DFT results

According to HSE06, ordered AlP<sub>0.5</sub>As<sub>0.5</sub> [#156] (+2.4% equibiaxial strain in (11-20)) has a calculated band gap of 2.1 eV.
According to PBE, HfAl3 [I4/mmm] (on the lattice of TiAl3) has a density of states within about 0.2 eV of the Fermi level of 0.306 states/eV per atom and a mean Fermi velocity of 6.457 10⁵ m/s.
According to r2SCAN, O3-NaScO2 [R-3m] (+2% biaxial strain in the (0001) plane) has a calculated smallest direct gap of 5.151 eV.
According to WC, hexagonal gallium nitride (-2% equibiaxial strain in (0001)) has a calculated smallest direct gap of 1.923 eV. In the lab, unstrained GaN (wurtzite, P63mc) shows a band gap of 3.4 eV (at Γ).
At the r2SCAN level, Nb<sub>2</sub>ZrC<sub>3</sub> [#164] (at the lattice parameters of Hf<sub>2</sub>ZrC<sub>3</sub>) shows a density of states within about 0.2 eV of the Fermi level of 0.300 states/eV per atom, a Drude plasma energy (mean over directions) of 5.067 eV, a Drude plasma energy (in the basal plane) of 5.265 eV, a Drude plasma energy (along c) of 4.646 eV, a resistivity times mean free path, ρλ (mean over directions) of 12.69 10⁻¹⁶ Ω m² and a resistivity times mean free path, ρλ (in the basal plane) of 11.88 10⁻¹⁶ Ω m².
At the SCAN level, NbVSi [#156] shows a density of states within about 0.2 eV of the Fermi level of 0.525 states/eV per atom and a mean Fermi velocity of 4.891 10⁵ m/s.
At the HSE06@PBE level, Ga<sub>2</sub>AlPSb<sub>2</sub> [#119] shows a calculated smallest direct gap of 1.265 eV.
According to PBEsol, NiCoSi2 [P4/mmm] has a density of states within about 0.2 eV of the Fermi level of 0.543 states/eV per atom, a mean Fermi velocity of 3.831 10⁵ m/s, a shear modulus (Hill average) of 45.02 GPa, a Young's modulus (Hill average) of 126.3 GPa, an elastic constant C11 of 245.7 GPa and an elastic constant C12 of 208.1 GPa.
At the SCAN level, NaAsCO [R3m] shows a hole mass (harmonic mean over directions) of 1.444 m_e.
According to r2SCAN, ordered Ge<sub>0.75</sub>Si<sub>0.25</sub> [#115] (+3% [001] uniaxial strain) has a lattice constant a of 3.937 Å, a lattice constant c of 5.773 Å, a density of 4.564 g/cm³, a mean distance to the nearest neighbour of 2.431 Å, a shortest distance from Si to its first shell of neighbours of 2.422 Å and a longest distance from Si to its first shell of neighbours of 2.422 Å.
At the PET-OMAD-S (machine-learned potential) level, hcp magnesium shows a shear modulus (Hill average) of 19.65 GPa, a Young's modulus (Hill average) of 49.76 GPa, an elastic constant C11 of 62.86 GPa, an elastic constant C12 of 25.17 GPa, an elastic constant C13 of 18.92 GPa and an elastic constant C33 of 67.69 GPa. In the lab, it shows a shear modulus of 17.3 GPa (hcp, polycrystal), a Young's modulus of 44.8 GPa (298 K), a C11 of 59.7 GPa (experimental value quoted from the AIP Handbook), a C12 of 26.1 GPa (hcp), a C13 of 21.57 GPa (single crystal, 300 K) and a C33 of 61.7 GPa (experimental value quoted from the AIP Handbook).
At the MACE-MPA-0 (machine-learned potential) level, TaMo<sub>2</sub> [#139] shows a shear modulus (Hill average) of 113.4 GPa, a Young's modulus (Hill average) of 303.7 GPa, an elastic constant C11 of 518.3 GPa, an elastic constant C12 of 191.1 GPa, an elastic constant C13 of 214.1 GPa and an elastic constant C33 of 561.1 GPa.
At the PBE level, NiCu<sub>2</sub>Al [#216] (remark: doubtful: it includes the strain energy of another functional's geometry) shows a formation energy of -0.3 eV per atom.
According to PET-MAD-S 1.6 (machine-learned potential), rock-salt ScS [Fm-3m] (+3% biaxial strain in the (111) plane) (remark: without LO-TO splitting) has a highest zone-center phonon of 305 cm⁻¹.
At the HSE06@PBE level, antifluorite Li2S [Fm-3m] (+3% biaxial strain in the (110) plane) shows a calculated band gap of 4.2 eV.
According to PBEsol, zinc aluminate spinel (+1.6% [001] uniaxial strain) has a density of 4.564 g/cm³, a mean distance to the nearest neighbour of 1.920 Å, a shortest distance from O to its first shell of neighbours of 1.915 Å, a longest distance from O to its first shell of neighbours of 1.953 Å and a mean transverse strain of -0.555 %. Experimentally, unstrained ZnAl2O4 (gahnite, spinel, Fd-3m) has a density of 4.6083 g/cm³ (299 K, X-ray diffraction).